DFT results

monoclinic NbZrSe$_{4}$ (space group No. 10) / r2SCAN+rVV10 / atomic volume 24 A^3/atom
monoclinic Ba$_{3}$SbAs (space group No. 14) / HSE / calculated smallest direct gap 1.20 eV / calculated energy gap including spin-orbit interaction 1.10 eV
Ca3Ag2Al7 (space group R-3m), (0001) surface / RPBE (remark: on (0001), next to Al and Ca, at a higher saddle than the lowest, with the bond at 1.27 Å) / DFT-RPBE transition state energy for dissociative chemisorption of N$_{2}$ 0.394 eV
orthorhombic Hf$_{5}$Sc$_{5}$Ge$_{6}$ (space group No. 38) / r2SCAN+rVV10, with faces that a learned potential relaxed and DFT didn't / energy of formation of a 5 nm nanocrystal based on surface slabs optimised with an ML potential instead of DFT -0.538 eV/atom
GaTaO4 (space group Pnc2), Rh on Ga's site / the study of a defect (r2SCAN, against HSE06's band edges) / E$_{form}$ (mid-gap Fermi level, growth conditions favoring the defect) 0.31 eV
chalcopyrite BeSiAs$_{2}$ / evGW0 / calculated E$_{g}$ 2.0 eV
Ni5B2 (space group C2/c), (11-3) surface, no spin / GGA-PBEsol / workfunction 5.1 eV
monoclinic BaSO$_{3}$ (barium sulphite) (space group No. 11) / r²SCAN / mass density 4.41 g/cm3 / atomisation energy per atom 5.07 eV/atom; vs lab value: density 4.44 g/cm³ (monoclinic, 298 K)
cubic In$_{7}$GeIrO$_{8}$ (space group No. 216) / r²SCAN / E$_{form}$ -1.5 eV/atom
pseudowollastonite-type strontium metasilicate / r2SCAN+rVV10 / atomic volume 15 A^3/atom; vs lab value: volume 14.87 Å³/atom (293 K, diffraction)
α-molybdenum digermanide, dilute Ag impurity / r²SCAN / ΔH$_{sol}$(Ag) 2.53 eV / dissolution energy of silver at saturation 2.53 eV / ΔV per Ag atom 4.6 Å3
orthorhombic PtPS (space group No. 60) / HSE06+D3 / E$_{form}$ -0.6 eV/atom